Relaxed structures from a DFT study of P on Sr's site in SrTiO3 (Pm-3m)

They can include metastable forms and reference structures, such as a clean host or a free molecule. Learned potentials proposed many of the starting structures, and made any amorphous part.

A periodic cell (O36PSr11Ti12, charge +3), relaxed in r2SCAN with forces of up to 0.26 eV/Å left:
60
Lattice="3.9067 7.8133 3.9067 3.9067 3.9067 -7.8133 -3.9067 7.8133 -3.9067" pbc="T T T"
Ti 1.894 9.865 -9.824
Ti 1.879 13.646 -9.559
O 2.013 11.735 -9.535
O 2.354 6.002 -7.804
Sr 0.049 7.793 -7.835
O 1.914 9.627 -7.768
Sr 0.038 11.742 -7.78
Sr 3.869 11.68 -7.806
O 2.182 13.863 -7.792
Ti -2.037 9.804 -6.103
O 1.951 11.727 -5.993
Ti 1.881 9.808 -5.876
O 4.003 9.872 -5.886
O 0.046 13.675 -5.93
O 3.966 17.475 -5.864
Ti 1.955 13.64 -5.774
Ti 1.95 5.987 -5.678
O 1.942 7.812 -5.692
O -0.019 9.769 -5.682
O 4.015 13.559 -5.709
O 1.998 15.624 -5.661
O 3.941 6 -5.504
O 6.335 11.8 -5.186
O 2.113 2.256 -3.979
O 1.877 5.567 -3.885
O -1.804 5.924 -3.918
Sr -0.079 7.813 -3.905
O -3.231 8.721 -3.91
O 5.855 9.418 -3.934
O 2.079 9.874 -3.92
Sr 3.841 11.693 -3.886
Sr 0.049 11.767 -3.93
P 7.01 12.413 -3.914
O 1.95 13.533 -3.914
Sr 3.869 7.86 -3.811
O 6.348 11.79 -2.635
O -0.058 9.763 -2.236
O 2.068 15.641 -2.202
O 1.971 7.79 -2.121
Ti 5.909 9.643 -2.066
O 4.03 13.562 -2.077
Ti 1.87 9.8 -2.049
O 0.055 13.586 -1.98
O 0.027 5.857 -1.862
Ti 1.917 5.883 -1.889
O 4.027 9.866 -1.912
Ti 1.893 13.768 -1.931
O 1.952 11.674 -1.845
O 1.961 3.836 -1.628
Sr 3.834 11.779 -0.069
Sr -0.012 4.04 -0.017
O 2.027 6.116 0.044
Sr 3.902 7.817 -0.043
O 1.801 9.554 -0.038
Sr 0.066 11.786 -0.046
O 1.953 3.863 1.646
O 3.92 9.863 1.571
Ti 1.952 9.889 1.771
O 1.956 11.7 1.825
Ti 1.977 5.705 1.96
